Simulation summary

* KHCl₂ in R3̄m, no. 166: mBJ (remark: doubtful) reciprocal of the direction-averaged inverse hole effective mass 2.931 m₀
* MnC₂N₂S₂ in C2/m, no. 12, parallel spin configuration: DFT-LDA highest spin moment of any atom 4.186 μ_B; vs experiment: MnC2N2S2 (C2/m): ordered moment 4.02 μB (for Mn, 1.5 K, neutron powder diffraction)
* Zr₂Fe₃Ni in R3̄m, no. 166: r2SCAN+rVV10 (remark: not the ground state) net magnetic moment μ 0.91 μB per atom
* GeSeTe in Immm, no. 71: r2SCAN+D3(BJ)-ATM DOS within ~0.2 eV of E_F 0.212 states/eV per atom
* Hg2Cd4S3Se3 in P3m1, +0.8% biaxial strain in the (0001) plane: r2SCAN meta-GGA cell volume per atom 27.6 Å³/atom
* BaVAsO₆ in P312, no. 149: GGA-PBEsol ΔH_f -2.15 eV atom⁻¹
* Sn₃Se₂Te in Cmc2₁, no. 36: rev-vdW-DF2 energy difference ΔE with respect to the P3̄m1 phase 134.3 meV/atom
* montroydite (HgO) in Pnma, +1.5% uniaxial strain along [100]: rev-vdW-DF2 electron effective mass m* 1.24 m₀
* TiMo₃ in R3̄m, no. 166: rVV10 DOS within ~0.2 eV of E_F 0.824 states/eV per atom, ⟨v_F⟩ 5.199 10⁵ m/s
* Rh5Ni in P-3m1: GGA-PBEsol DOS within ~0.2 eV of E_F 1.430 states/eV per atom, spin polarisation near the Fermi level -9.18 %, highest spin moment of any atom 0.464 μ_B
* C₁₄H₁₈Br₂At₂N₂ in P1̄, no. 2, uniaxially strained by -1.5% along [100]: B1WC calculated lowest direct band-gap energy E_dir 3.458 eV
* I₂Br in C2, no. 5, uniaxially strained by +0.5% along [100]: rev-vdW-DF2 reciprocal of the direction-averaged inverse hole effective mass 0.795 m₀, E_strain -0.005 meV/atom, uniaxial stress σ (positive in tension) 0.045 GPa
* ordered Hf₀.₂Ti₀.₈N in I4/mmm, no. 139, uniaxially strained by +0.75% along [110]: r2SCAN meta-GGA cell volume per atom 10.0 Å³/atom
* Sr₂CuSb in Fm3̄m, no. 225, using the Sr₂AuSb cell parameters: LMBJ calculated lowest direct band-gap energy E_dir 0.637 eV
* In₅Ga₂PSb₆ in R3m, no. 160, -1% biaxial strain parallel to (0001): MACE-MPA-0+D3(BJ) (machine-learned potential) cell volume per atom 31.2 Å³/atom
* Ag2HgSnS3Se in Pm: MS0 energy relative to the ordered Cm structure 69.43 meV/atom
* LiInGeSe₄ in I4̄, no. 82: HSE06 hybrid DFT calculated lowest direct band-gap energy E_dir 2.566 eV, reciprocal of the direction-averaged inverse hole effective mass 0.493 m₀
* ordered W₀.₂₅Mo₀.₇₅S₁.₅Se₀.₅ in Imm2, no. 44, at 1 GPa: r2SCAN+rVV10 cell volume per atom 18.4 Å³/atom
* In₅Sb₃S₃ in Pmm2, no. 25: PET-OMAD-S (machine-learned potential) (remark: without LO-TO splitting) highest-frequency Γ mode without LO–TO splitting 356 cm⁻¹
* Ba₃Au₂Zn₂P₄ in P3̄m1, no. 164, -2% biaxial strain parallel to (0001): optPBE-vdW cell volume per atom 24.4 Å³/atom
* SrBF₅ in Pmn2₁, no. 31: r2SCAN meta-GGA cell volume per atom 11.8 Å³/atom
* MnNi₂Al₃ in P4/mmm, no. 123: DFT-LDA DOS within ~0.4 eV of E_F 0.472 states/eV per atom, highest spin moment of any atom 2.165 μ_B
* ordered Ba₂Sn₀.₅Ge₀.₅Bi₂ in Cm, no. 8, +2.4% biaxial strain parallel to (010): PET-OMat-S (machine-learned potential) cell volume per atom 40.7 Å³/atom
* Mg2SnO4 in C2/m: HSE06+BSE optical reflectance for 589 nm light 10.07 %, index of refraction at 589 nm 1.930